{"compound": "rock-salt RbH", "space_group": "Fm-3m", "method": "HSE06@PBE", "computed minimum direct band gap [eV]": 3.863, "experiment": "optical gap = 4.91 eV (at an unstated temperature, by optical transmission)"}
{"compound": "MgHgPt3Si", "space_group": "R3m, rhombohedral", "method": "PET-OMAD-S (machine-learned potential)", "cell volume per atom [Å³ per atom]": 16.2}